DFT results

Task: estimate the PBEsol result for LuCuOS in R-3m.
Answer: lowest optical phonon at the zone centre (negative if imaginary) 80.07 cm⁻¹

Q: What does PBEsol give for χ-WCo3 (-1% biaxial strain in the (0001) plane)?
A: The lowest optical phonon at the zone centre (negative if imaginary) is 115.8 cm⁻¹.

Task: estimate the PET-OMAD-S (machine-learned potential) result for CdGa4Sb4S in R3m.
Answer: lowest optical phonon at the zone centre (negative if imaginary) 28.13 cm⁻¹, mean lattice thermal conductivity at 300 K 11.01 W/(m K), lattice thermal conductivity across the c axis at 300 K 12.17 W/(m K), lattice thermal conductivity along the c axis at 300 K 8.672 W/(m K) and mean lattice thermal conductivity at 300 K with a single isotope of each element 11.17 W/(m K)

Task: estimate the r2SCAN result for intermetallic YPd2Ga in P6_3/mmc (at 9 GPa).
Answer: lowest optical phonon at the zone centre (negative if imaginary) 76.35 cm⁻¹

Q: What does GFN1-xTB (tight binding) give for fluorite-type nickel disilicide (+4.5% shear strain between [110] and [001])?
A: The lowest optical phonon at the zone centre (negative if imaginary) is 160.1 cm⁻¹.

Task: estimate the r2SCAN result for intermetallic Al2Ir in Pmmm.
Answer: lowest optical phonon at the zone centre (negative if imaginary) 73.00 cm⁻¹

Task: estimate the PBEsol result for quicklime in Cmcm.
Answer: lowest optical phonon at the zone centre (negative if imaginary) 74.98 cm⁻¹, mean electronic relative permittivity 3.692 and long-wavelength refractive index (mean over directions) 1.921
Experiment gives CaO (lime, Fm-3m) a refractive index of 1.84 (average index). Experiment gives CaO (rocksalt, Fm-3m) an electronic permittivity of 3.33.

Task: estimate the PBEsol result for indium tin telluride (In2SnTe) in I-42d.
Answer: lowest optical phonon at the zone centre (negative if imaginary) 31.82 cm⁻¹, mean lattice thermal conductivity at 300 K 3.717 W/(m K), lattice thermal conductivity across the c axis at 300 K 3.822 W/(m K), lattice thermal conductivity along the c axis at 300 K 3.506 W/(m K) and mean lattice thermal conductivity at 300 K with a single isotope of each element 3.745 W/(m K)

Task: estimate the PET-OMat-S (machine-learned potential) result for Al4N2PAs in P3m1 (on the lattice of Ga4N2PAs).
Answer: lowest optical phonon at the zone centre (negative if imaginary) 68.39 cm⁻¹

Q: What does HSE06+D3(BJ) give for indium gallium telluride (InGaTe3) in P2_1/m?
A: The lowest optical phonon at the zone centre (negative if imaginary) is 23.99 cm⁻¹.

Q: What does HSE06 give for TiNb5 in Cmmm?
A: The lowest optical phonon at the zone centre (negative if imaginary) is 41.39 cm⁻¹.

Task: estimate the r2SCAN result for intermetallic TaNi2Al in Fm-3m (-0.5% biaxial strain in the (001) plane).
Answer: lowest optical phonon at the zone centre (negative if imaginary) 126.2 cm⁻¹

Task: estimate the PBEsol result for ordered Mg0.2Hg0.6Zn0.2Te in R3m (+2.4% uniaxial strain along [11-20]).
Answer: lowest optical phonon at the zone centre (negative if imaginary) 16.67 cm⁻¹

Task: estimate the PET-OMat-S (machine-learned potential) result for intermetallic PtZn2Ga in P6_3/mmc.
Answer: lowest optical phonon at the zone centre (negative if imaginary) 43.69 cm⁻¹

Task: estimate the MACE-MPA-0 (machine-learned potential) result for intermetallic ScPtNiZn in I-4m2.
Answer: lowest optical phonon at the zone centre (negative if imaginary) 119.3 cm⁻¹

Q: What does r2SCAN give for lithium silver lead chloride (LiAgPb2Cl6) in R3?
A: The lowest optical phonon at the zone centre (negative if imaginary) is 43.14 cm⁻¹, the mean electronic relative permittivity is 3.795, the long-wavelength refractive index (mean over directions) is 1.948 and the birefringence (extraordinary less ordinary index) is -0.035.

Task: estimate the PBEsol result for intermetallic MgCu5 in Cmmm.
Answer: lowest optical phonon at the zone centre (negative if imaginary) 143.2 cm⁻¹

Q: What does GFN1-xTB (tight binding) give for Pb3CdSe3Te in R3m?
A: The lowest optical phonon at the zone centre (negative if imaginary) is 45.33 cm⁻¹.

Task: estimate the r2SCAN result for SnSi6C in Pm (-1.5% biaxial strain in the (100) plane) (remark: doubtful).
Answer: lowest optical phonon at the zone centre (negative if imaginary) -35.05 cm⁻¹

Task: estimate the r²SCAN+D3(BJ) result for NBrCl in P-1 (+0.8% biaxial strain in the (100) plane).
Answer: lowest optical phonon at the zone centre (negative if imaginary) 28.07 cm⁻¹

Q: What does PET-OMat-S (machine-learned potential) give for calcium pyroantimonate in P-1?
A: The lowest optical phonon at the zone centre (negative if imaginary) is 67.44 cm⁻¹.

Q: What does r2SCAN give for potassium cuprate(III) in Cmcm?
A: The lowest optical phonon at the zone centre (negative if imaginary) is 88.73 cm⁻¹, the mean lattice thermal conductivity at 300 K is 6.518 W/(m K) and the mean lattice thermal conductivity at 300 K with a single isotope of each element is 6.584 W/(m K).

Task: estimate the r2SCAN result for intermetallic CuIr3 in Cmmm (+1.2% uniaxial strain along [100]).
Answer: lowest optical phonon at the zone centre (negative if imaginary) 33.13 cm⁻¹

Task: estimate the PBEsol result for LaMoN3 in Pmc21.
Answer: lowest optical phonon at the zone centre (negative if imaginary) -147.3 cm⁻¹

Task: estimate the r2SCAN result for intermetallic V3Mo2 in R-3m.
Answer: lowest optical phonon at the zone centre (negative if imaginary) 206.0 cm⁻¹

Task: estimate the r2SCAN result for zircon-type hafnium orthosilicate (at 10 GPa).
Answer: lowest optical phonon at the zone centre (negative if imaginary) 108.9 cm⁻¹, mean lattice thermal conductivity at 300 K 25.08 W/(m K), lattice thermal conductivity across the c axis at 300 K 25.29 W/(m K), lattice thermal conductivity along the c axis at 300 K 24.66 W/(m K) and mean lattice thermal conductivity at 300 K with a single isotope of each element 25.26 W/(m K)
Experiment gives HfSiO4 (I41/amd) at ambient pressure a thermal conductivity of 13.3 W/(m K) (polycrystal, 97.6% dense, 303 K, laser flash and hot disk) and a thermal conductivity of 11 W/(m K) (polycrystal, 295 K).

Task: estimate the HSE06 result for InGaS2Se in Cm (+2.25% biaxial strain in the (001) plane).
Answer: lowest optical phonon at the zone centre (negative if imaginary) 38.38 cm⁻¹

Task: estimate the r²SCAN+D3(BJ) result for scandium aluminum gallium nitride (Sc3Al2GaN6) in P3m1.
Answer: lowest optical phonon at the zone centre (negative if imaginary) 79.30 cm⁻¹, mean electronic relative permittivity 5.592, long-wavelength refractive index (mean over directions) 2.365 and birefringence (extraordinary less ordinary index) -0.025

Q: What does PBEsol give for CaAuF5 in P-1 (+1% biaxial strain in the (001) plane, other dimensions held)?
A: The lowest optical phonon at the zone centre (negative if imaginary) is 64.46 cm⁻¹, the mean electronic relative permittivity is 2.296 and the long-wavelength refractive index (mean over directions) is 1.515.

Task: estimate the LDA result for L12 Pt3Sn in Pm-3m (+1% biaxial strain in the (111) plane).
Answer: lowest optical phonon at the zone centre (negative if imaginary) 84.35 cm⁻¹

Task: estimate the PET-MAD-S 1.6 (machine-learned potential) result for Au3VSe4 in P-43m (+1.5% biaxial strain in the (110) plane, other dimensions held).
Answer: lowest optical phonon at the zone centre (negative if imaginary) 17.74 cm⁻¹

Task: estimate the r²SCAN+rVV10 result for GeBi2Te4 in R-3m (-3.6% uniaxial strain along [1-100], other dimensions held).
Answer: lowest optical phonon at the zone centre (negative if imaginary) 29.78 cm⁻¹